First-principles data

formula & symmetry & case & observed & method & calculated lowest direct band-gap energy E_dir [eV] \\
\hline
lanthanum yttriate & P3m1, #156 & (11-20) surface plane, 3.8-Å-thick slab & - & PBE0@PBE & 5.305 \\
GaAl₄P₅ & I-4, #82 & - & - & PBE & 2.066 \\
zinc-blende GaAs & F-43m & (110) surface, 8.0 Å film & bulk GaAs (F-43m): band gap 1.4 eV (300 K) & HSEsol & 1.992 \\
ZnGeBr6 & R3 & sheet, 1 layer & - & HSE06@PBE & 2.493 \\
InGaSe₂ & P6₃mc, #186 & two-dimensional (2D) nanosheet, 1 layer thick & - & PBE+D3(BJ) & 1.638 \\
orthorhombic GeS & Pnma & sheet, 3 layers & bulk GeS (Pnma): smallest direct gap 1.6 eV (single crystal, room-temperature absorption) & HSE06@PBE & 2.035 \\
chalcopyrite magnesium silicon nitride & I-42d, #122 & (110) surface plane, 4.9-Å-thick slab & MgSiN2 (Pna21): smallest direct gap 6.35 eV (film, optical transmittance) & PBE & 2.161 \\
chalcopyrite zinc silicon diphosphide & - & (110) surface plane, 17.2-Å-thick slab & bulk ZnSiP2 (chalcopyrite, I-42d): smallest direct gap 2.98 eV (A transition, pseudodirect material) & PW91 & 1.144 \\
CsRbI2 & R-3m & - & - & SCAN & 4.284 \\
zinc monoselenide & - & (110)-oriented film, t ≈ 12 Å, outermost Se atoms replaced with Te & - & HSE06@PBE & 2.270 \\
α-cristobalite germanium(IV) oxide & - & (001) surface plane, 9.1-Å-thick slab & bulk GeO2 (rutile, P42/mnm): band gap 4.68 eV (10 K, optical absorption) & HSE03 & 3.465 \\
boron nitride & F-43m, #216 & (110) surface plane, 5.1-Å-thick slab & BN (hexagonal (h-BN), P63/mmc): smallest direct gap 6.45 eV (film, doped, 300 K, photocurrent excitation spectroscopy) & MS2 & 3.797 \\